DFT results

NiCuAl in P3m1 (+3.6% biaxial strain in the (10-10) plane, other dimensions held) was studied in PET-OMAD-S (machine-learned potential), where its total energy per atom referenced to zero strain equals 29.85 meV atom⁻¹ and its average in-plane stress (tensile positive) equals 9.993 GPa.
Al<sub>3</sub>PAsSb in Imm2, #44 was studied in PBE (remark: doubtful), where its electron band mass equals 0.18 m_0.
W<sub>2</sub>MoO<sub>9</sub> in Cmmm, #65 (+1% axial strain in the [100] direction) was studied in PBE, where its length of lattice vector a equals 7.534 angstrom, its unit-cell parameter b equals 12.86 angstrom, its lattice parameter c equals 3.828 angstrom, its theoretical density equals 5.441 g/cm³, its nearest-neighbor distance averaged over all atoms equals 1.918 angstrom and its shortest bond length from Mo to its first coordination sphere equals 1.914 angstrom.
ZrTiO4 in Cmmm (+1.5% uniaxial strain along [001]) was studied in PBEsol, where its cell volume per atom equals 11.6 Å³ per atom.
Mg<sub>2</sub>Mn<sub>9</sub>GaO<sub>16</sub> in R3m, #160 was studied in PBE+U, where its length of lattice vector a equals 6.093 angstrom and its lattice parameter c equals 29.89 angstrom.
Within PBEsol, Al<sub>3</sub>BAs<sub>4</sub> in P-43m, #215 is found to have a calculated electronic band gap of 0.49 eV.
Within rev-vdW-DF2, ZnGe2HfO5 in P3m1 is found to have a length of lattice vector a of 3.210 angstrom, a lattice parameter c of 15.19 angstrom, a theoretical density of 5.748 g/cm³ and a nearest-neighbor distance averaged over all atoms of 2.025 angstrom.
CdHgZn2Te4 in R3m (+2.25% biaxial strain in the (0001) plane, other dimensions held) was studied in PBEsol (remark: doubtful: the gap is so narrow that the bands may be crossed or inverted), where its calculated electronic band gap equals 0.13 eV.
Within PBEsol, ScGaAl<sub>2</sub>N<sub>4</sub> in P3m1, #156 (-1% biaxial strain parallel to (0001)) is found to have a harmonic average of the effective mass of holes over crystal directions of 0.799 m_0, a total energy per atom referenced to zero strain of 2.639 meV atom⁻¹ and an average in-plane stress (tensile positive) of -3.592 GPa.
Within PBE+D3(BJ), NaBiS<sub>2</sub> (sodium bismuth disulfide) in P4/mmm, #123 is found to have an E<sub>f</sub> of -0.80 eV per atom.
HfPdSe4 in P2/m was studied in rev-vdW-DF2, where its cell volume per atom equals 22.7 Å³ per atom.
Within PBE, BiRuO3 in R3c is found to have an elastic stiffness constant C<sub>33</sub> of 131.0 GPa, an elastic stiffness constant C<sub>44</sub> of 75.90 GPa, a polycrystalline Poisson's ratio ν (Hill average) of 0.336, a longitudinal wave speed c<sub>L</sub> in a polycrystal of 4.672 km/s, a transverse wave speed c<sub>T</sub> in a polycrystalline solid of 2.321 km/s and a Debye temperature Θ<sub>D</sub> from the average sound velocity of 335.6 K.
Within PET-OMat-S (machine-learned potential), NiRh<sub>2</sub>Al<sub>5</sub> in Pmm2, #25 is found to have an incompressibility of 132 GPa.
wurtzite indium monophosphide in P6<sub>3</sub>mc, #186 was studied in GW (G0W0 from PBEsol), where its calculated lowest direct bandgap equals 0.921 eV. As measured, InP (P63mc) has a band gap of 1.42 eV (nanostructure, 300 K, photoluminescence).
Within PBE, NbTi<sub>3</sub>O<sub>8</sub> in P2/m, #10 (remark: doubtful: it includes the strain energy of another functional's geometry) is found to have a relative energy vs. the C2/m polymorph of -3.05 meV atom⁻¹.
Within PBE+D3(BJ), TiWS<sub>3</sub>Te in P3m1, #156 is found to have an E<sub>f</sub> of -0.89 eV per atom.
TiTa<sub>2</sub>Nb<sub>2</sub>N<sub>5</sub> in C2/m, #12 (+1% biaxial strain parallel to (010)) was studied in PBEsol, where its calculated electronic band gap equals 0.00 eV.
cubic Heusler Mn3Ge in Fm-3m was studied in AM05 (remark: doubtful: it includes the strain energy of another functional's geometry), where its relative energy vs. the P63/mmc polymorph equals -68.15 meV atom⁻¹.
SiGe in Pmna (-2% biaxial strain in the (001) plane) was studied in PET-MAD-S 1.6 (machine-learned potential) (remark: without LO-TO splitting), where its maximum zone-center phonon frequency (no LO-TO splitting) equals 502 cm-1. In the lab, Si0.5Ge0.5 (diamond-type random alloy, Fd-3m) shows a highest zone-centre phonon of 490 cm⁻¹ (film, 300 K, Raman scattering).
Within MACE-MPA-0 (machine-learned potential), NiSi (nickel monosilicide) in P6<sub>3</sub>/mmc, #194 (atoms initially in the NiAs-type arrangement) is found to have a relative energy vs. the P213 polymorph of 62.42 meV atom⁻¹.
Ge<sub>2</sub>Si<sub>5</sub>C<sub>5</sub> in P3m1, #156 was studied in rev-vdW-DF2, where its density of electronic states g(E) within roughly 0.4 eV on either side of the Fermi level equals 0.193 states/eV per atom.
Within LDA, TiMoS2Te2 in P-6m2 (+1.5% biaxial strain in the (0001) plane, other dimensions held) is found to have a density of electronic states g(E) within roughly 0.2 eV on either side of the Fermi level of 0.681 states/eV per atom, a total energy per atom referenced to zero strain of 3.839 meV atom⁻¹ and an average in-plane stress (tensile positive) of 1.876 GPa.
Within PBE, Sr<sub>5</sub>Si<sub>3</sub> in I4/mcm, #140 is found to have an E<sub>f</sub> of -0.40 eV per atom. When it is measured, the formation enthalpy is -350 kJ/mol, or -0.454 eV/atom (powder, 298 K, Knudsen effusion mass spectrometry and weight loss).
BaSrZr<sub>2</sub>O<sub>6</sub> in Pmm2, #25 was studied in PBE, where its electron band mass equals 0.50 m_0.